| Compound | Symmetry | Case | Method | Remark | Result | lab value |
|---|---|---|---|---|---|---|
| Al3Fe | Pm-3m | -2.4% biaxial strain in the (110) plane | PBE | doubtful | density ρ 4.277 g/cm3; average nearest-neighbor distance 2.619 Å; shortest bond length from Fe to its first coordination sphere 2.619 Å; d_max from Fe to its first coordination shell 2.737 Å; strain along the (110) plane normal 1.983 % | unstrained Al3Fe (C2/m): density 3.896 g/cm³ |
| vanadium nickel gallium nitride V2NiGaN | P4/mmm, #123 | - | PBEsol | - | density ρ 7.164 g/cm3; average nearest-neighbor distance 2.075 Å; cell parameter a 3.856 Å; lattice parameter c 3.808 Å; average nearest-neighbor distance at the 2-coordinate V site 1.928 Å | - |
| SiGe9 | R3m, #160 | - | PBEsol | - | density ρ 5.030 g/cm3; average nearest-neighbor distance 2.437 Å; cell parameter a 3.993 Å; lattice parameter c 48.89 Å; average nearest-neighbor distance at the 4-coordinate Si site 2.422 Å | - |
| dolomite-type MgB2SnO6 | - | - | r²SCAN | - | density ρ 4.519 g/cm3; average nearest-neighbor distance 1.521 Å; cell parameter a 4.717 Å; lattice parameter c 14.91 Å; average nearest-neighbor distance at the 6-coordinate Mg site 2.103 Å | a = 4.707, c = 14.93 Å (diffraction) |
| scandium bismuth aluminum oxide Sc2BiAlO6 | R3, #146 | - | PBEsol | - | density ρ 5.916 g/cm3; average nearest-neighbor distance 2.005 Å; cell parameter a 5.347 Å; lattice parameter c 14.35 Å; average nearest-neighbor distance at the 6-coordinate Bi site 2.411 Å | - |
| MgSeO4 | Cmcm | - | PBEsol | - | density ρ 3.800 g/cm3; average nearest-neighbor distance 1.719 Å; cell parameter a 5.444 Å; unit cell dimension b 8.224 Å; lattice parameter c 6.531 Å; average nearest-neighbor distance at the 4-coordinate Se site 1.663 Å | - |
| AlB2N2P | P3m1 | - | r2SCAN+D3(BJ) | - | density ρ 3.283 g/cm3; average nearest-neighbor distance 1.716 Å; cell parameter a 2.583 Å; lattice parameter c 9.420 Å; mean first-shell distance ⟨R⟩ for the Al site 1.975 Å | - |
| 3C-silicon carbide | F-43m, #216 | (001) in-plane biaxial strain of +0.5% | PBE | - | density ρ 3.150 g/cm3; average nearest-neighbor distance 1.901 Å; shortest bond length from C to its first coordination sphere 1.901 Å; d_max from C to its first coordination shell 1.901 Å; strain along the (001) plane normal -0.333 % | unstrained SiC (3C, F-43m): density 3.21 g/cm³ |
| Zr2HfSiO8 | C222, #21 | - | PBEsol | - | density ρ 5.685 g/cm3; average nearest-neighbor distance 1.913 Å; cell parameter a 5.443 Å; unit cell dimension b 10.15 Å; lattice parameter c 5.469 Å; average nearest-neighbor distance at the 6-coordinate Si site 1.832 Å | - |
| CuBi2LaSe5 | P3m1 | - | PBE+D3(BJ) | - | density ρ 6.974 g/cm3; average nearest-neighbor distance 2.794 Å; cell parameter a 4.197 Å; lattice parameter c 15.85 Å; average nearest-neighbor distance at the 6-coordinate La site 2.980 Å | - |
| GeTiO4 | Cmmm, #65 | - | PBE | - | density ρ 4.980 g/cm3; average nearest-neighbor distance 1.930 Å; cell parameter a 6.478 Å; unit cell dimension b 6.505 Å; lattice parameter c 2.920 Å; average nearest-neighbor distance at the 6-coordinate Ti site 1.968 Å | - |
| WRuO4 | P-6m2 | - | PBE+D3(BJ) | - | density ρ 8.292 g/cm3; average nearest-neighbor distance 2.045 Å; cell parameter a 2.860 Å; lattice parameter c 9.865 Å; average nearest-neighbor distance at the 6-coordinate Ru site 2.030 Å | - |
| Nb3Co intermetallic | Pm-3n, #223 | - | PBEsol | - | density ρ 8.902 g/cm3; average nearest-neighbor distance 2.580 Å; cell parameter a 5.013 Å; average nearest-neighbor distance at the 12-coordinate Co site 2.802 Å | - |
| ZrNbMo2 intermetallic | P2/m, #10 | - | PBEsol | - | density ρ 9.154 g/cm3; average nearest-neighbor distance 2.741 Å; cell parameter a 2.875 Å; unit cell dimension b 4.446 Å; lattice parameter c 5.399 Å; conventional unit-cell parameter β 98.72 ° | - |
| A15 GaNb3 | - | - | PBE | - | density ρ 8.326 g/cm3; average nearest-neighbor distance 2.666 Å; cell parameter a 5.180 Å; average nearest-neighbor distance at the 14-coordinate Nb site 3.010 Å | a = 5.171 Å (A15) |
| LCO | P4/mmm, #123 | - | PBE | - | density ρ 4.944 g/cm3; average nearest-neighbor distance 1.889 Å; cell parameter a 2.950 Å; lattice parameter c 3.778 Å; minimum distance from Co to any other atom 1.889 Å | LiCoO2 (layered, R-3m): density 5.1 g/cm³ (theoretical density) |
| Zr2SnCGe2 | P3m1, #156 | - | PBEsol | - | density ρ 5.602 g/cm3; average nearest-neighbor distance 2.426 Å; cell parameter a 3.837 Å; lattice parameter c 21.32 Å | - |
| Al2Ga2N3Sb | P3m1, #156 | - | PBE | - | density ρ 4.802 g/cm3; average nearest-neighbor distance 2.040 Å; cell parameter a 3.153 Å; lattice parameter c 14.35 Å; average nearest-neighbor distance at the 4-coordinate Sb site 3.059 Å | - |
| zinc blende copper(I) chloride | F-43m, #216 | input structure in space group R3m | PBEsol | - | density ρ 4.428 g/cm3; average nearest-neighbor distance 2.293 Å; cell parameter a 5.296 Å; minimum distance from Cu to any other atom 2.293 Å | density 4.14 g/cm³ (cubic, 298 K), a = 5.41 Å (zincblende (B3), 298 K) |
| GeGa2Te4 | I-4m2, #119 | - | PBEsol | - | density ρ 6.498 g/cm3; average nearest-neighbor distance 2.792 Å; cell parameter a 5.728 Å; lattice parameter c 11.26 Å; average nearest-neighbor distance at the 6-coordinate Ga site 2.837 Å | - |
| gamma''-NbNi3 | - | - | PBE | - | density ρ 9.019 g/cm3; average nearest-neighbor distance 2.571 Å; cell parameter a 3.636 Å; lattice parameter c 7.490 Å; average nearest-neighbor distance at the 12-coordinate Nb site 2.597 Å | a = 3.624, c = 7.406 Å (γ'' (body-centred tetragonal)) |
| Pb2HfSnO6 | P4/mmm | - | PBEsol | - | density ρ 9.786 g/cm3; average nearest-neighbor distance 2.208 Å; cell parameter a 4.104 Å; lattice parameter c 8.136 Å; average nearest-neighbor distance at the 12-coordinate Pb site 2.894 Å | - |
| aluminum oxide | R-3, #148 | - | PBEsol | - | density ρ 3.751 g/cm3; average nearest-neighbor distance 1.855 Å; cell parameter a 4.820 Å; lattice parameter c 13.46 Å; minimum distance from Al to any other atom 1.839 Å | Al2O3 (hexagonal, R-3c): density 3.99 g/cm³ (298 K) |
| indium monotelluride | R3m, #160 | - | PBE+D3(BJ) | - | density ρ 5.722 g/cm3; average nearest-neighbor distance 2.825 Å; cell parameter a 4.324 Å; lattice parameter c 26.07 Å; minimum distance from In to any other atom 2.789 Å | InTe (I4/mcm): density 6.29 g/cm³ (298 K) |